Ta$_2$Ti$_2$CN (Cmm2), periodic 2/2 multilayer by PET-OMat-S (machine-learned potential) -> volume 13.3 Å³/atom
W$_2$S$_3$Se (P3m1) by GFN1-xTB (tight binding) -> volume 17.4 Å³/atom
SnGaTi$_4$ (P$\bar{3}$m1), periodic 2/2 multilayer by DFT (PBEsol) -> volume 16.7 Å³/atom
TaW2 (Fmmm) by vdW-DF-C09 -> volume 16.4 Å³/atom
Pd$_2$GeSi (Pmc2$_1$) by DFT (PBE) -> volume 15.8 Å³/atom
InGaPBi (P3m1) by DFT (PBEsol) -> volume 28.1 Å³/atom
TaVC$_2$ (R$\bar{3}$m) by SevenNet-l3i5 (machine-learned potential) -> volume 10.2 Å³/atom
Hf$_2$N (P4$_2$/mnm) by MACE-MPA-0 (machine-learned potential) -> volume 15.5 Å³/atom
Ta2SnPbS4 (P-3m1), 1 + 1 superlattice by DFT (PBEsol) -> volume 20.8 Å³/atom
Ga$_3$Al$_3$P$_2$As$_2$Sb$_2$ (Pc), periodic 2/2 multilayer by PET-OMAD-S (machine-learned potential) -> volume 23.8 Å³/atom
ZrCl$_4$ (P2/c) by r2SCAN+D3(BJ) -> volume 27.3 Å³/atom; vs experimental value: volume = 27.82 Å³/atom (diffraction)
TaV (Cmmm), 3 + 3 superlattice by PET-MAD-S 1.6 (machine-learned potential) -> volume 15.9 Å³/atom
SnAgPdNi (P4/mmm), periodic 2/2 multilayer by DFT (PBE) -> volume 16.2 Å³/atom
PtPdGeSi (P2$_1$), periodic 2/2 multilayer by DFT (PBE) -> volume 16.0 Å³/atom
HfGeSi (F222) by DFT (PBE) -> volume 17.0 Å³/atom
ZnHgSeS (R3m), periodic 2/2 multilayer by MACE-MPA-0 (machine-learned potential) -> volume 25.3 Å³/atom